Calculated properties

tetragonal Mg1 Ru4 Y5 [P4/mmm, no. 123] | r²SCAN | volume 21 Å³/atom
tetragonal Na2 O7 Pa2 Rb1 [I4/mmm, no. 139] | r²SCAN | volume 16 Å³/atom
tetragonal Ir1 Mg2 [I4/mcm, no. 140] | r²SCAN | volume 19 Å³/atom
monoclinic Cl6 Li1 Mg2 Tl1 [C2/c, no. 15] | r²SCAN+rVV10 | volume 27 Å³/atom
monoclinic Cl8 Na1 Sb1 Sn2 [P2/m, no. 10] | r²SCAN+rVV10 | volume 29 Å³/atom
orthorhombic Al2 F2 O8 P2 Sr1 [P212121, no. 19] | r²SCAN | volume 11 Å³/atom [measured: volume 11.41 Å³/atom (diffraction)]
TiTaNi [Fddd] | r²SCAN | volume 15 Å³/atom
rhombohedral Cs1 F6 Rb2 U1 [R3, no. 146] | r²SCAN+U | volume 24 Å³/atom